HSE gives LiYHfO$_{4}$ (lithium yttrium hafnium oxide) (I$\bar{4}$m2) a net spin moment of 0.00 μB/atom.
r²SCAN gives Sr$_{3}$CoFeO$_{7}$ (strontium cobalt iron oxide) (I4mm) (remark: the magnetic order is undecided) a net spin moment of 0.48 μB/atom.
GGA-PBE gives TaIrSb (tantalum iridium antimonide) (Pnma) a net spin moment of 0.00 μB/atom.
r²SCAN gives K2NiF4-type RuBa$_{2}$O$_{4}$ (I4/mmm) (remark: the magnetic order is undecided) a net spin moment of 0.29 μB/atom.
HSEsol gives Mg$_{4}$CdS$_{5}$ (magnesium cadmium sulfide) (I4/mmm) a net spin moment of 0.00 μB/atom.
r²SCAN predicts that ScBa$_{2}$RaS$_{4}$Cl (I4/mcm) has a net spin moment of 0.00 μB/atom.
GGA-PBE predicts that SiB$_{2}$O$_{4}$F$_{2}$ (I$\bar{4}$2d) has a net spin moment of 0.00 μB/atom.
r2SCAN+rVV10 predicts that Mo$_{3}$Se$_{3}$S (R$\bar{3}$) (remark: the magnetic order is undecided) has a net spin moment of 0.09 μB/atom.
r2SCAN+U gives NiTiO3 (Imm2) a net spin moment of 0.00 μB/atom. When NiTiO3 (R-3) is measured, the saturation moment per atom is 0.446 μB (in a saturating field, 1.5 K, pulsed-field magnetisation).
r²SCAN gives La$_{4}$Tc$_{3}$O$_{12}$ (lanthanum technetium oxide) (R$\bar{3}$) a net spin moment of 0.00 μB/atom.
r2SCANh predicts that FrSrSb (P4/nmm) has a net spin moment of 0.00 μB/atom.
r²SCAN predicts that SrPtSi (strontium platinum silicide) (P2$_{1}$/c) has a net spin moment of 0.00 μB/atom.
r2SCAN+U predicts that FeVMoO7 (R-3) has a net spin moment of 0.00 μB/atom.
r2SCAN+rVV10 predicts that SnBa$_{2}$OS$_{3}$ (P2$_{1}$/m) has a net spin moment of 0.00 μB/atom.
r2SCAN+rVV10 gives Li5NS (P-6m2) a net spin moment of 0.00 μB/atom.
r2SCAN+rVV10 gives half-Heusler NiTiSb a net spin moment of 0.00 μB/atom.
r2SCAN+rVV10 predicts that La2CH2 (Pnma) has a net spin moment of 0.00 μB/atom.
r2SCAN+rVV10 gives ThOI (P4/nmm) a net spin moment of 0.29 μB/atom.
GGA-PBEsol gives La$_{3}$Au$_{3}$Sb$_{4}$ (lanthanum gold antimonide) (I$\bar{4}$3d) a net spin moment of 0.00 μB/atom.
GGA-PBEsol predicts that monoclinic Dy$_{2}$O$_{3}$ (remark: 4f moments left out) has a net spin moment of 0.00 μB/atom.
HSE gives Ag$_{2}$SrSnS$_{4}$ (silver strontium tin sulfide) (I222) a net spin moment of 0.00 μB/atom.
r²SCAN gives EuRe$_{2}$ intermetallic (P6$_{3}$/mmc) a net spin moment of 2.26 μB/atom.
GGA-PBEsol gives CuCrS$_{2}$ (copper chromium sulfide) (R3m) a net spin moment of 0.00 μB/atom.
r²SCAN gives CaB$_{2}$O$_{4}$ (I$\bar{4}$) a net spin moment of 0.00 μB/atom.
r²SCAN predicts that CuSeCN (P6$_{3}$mc) has a net spin moment of 0.00 μB/atom.
HSEsol predicts that NaBeAs (P-6m2) has a net spin moment of 0.00 μB/atom.
r2SCAN+U gives Ni$_{2}$SiO$_{4}$ (Cmmm) a net spin moment of 0.00 μB/atom.
r²SCAN gives Rb2VOF4 (P4mm) (remark: the magnetic order is undecided) a net spin moment of 0.12 μB/atom.
r2SCAN+U gives FeBO3 (Pnma) a net spin moment of 0.00 μB/atom.
HSEsol gives ZnLi$_{2}$SiSe$_{4}$ (Pna2$_{1}$) a net spin moment of 0.00 μB/atom.
r²SCAN predicts that KTlAg$_{2}$S$_{2}$ (potassium thallium silver sulfide) (P4/nmm) has a net spin moment of 0.00 μB/atom.
GGA-PBE gives V$_{6}$BeP (vanadium beryllium phosphide) (Pm$\bar{3}$) a net spin moment of 0.00 μB/atom.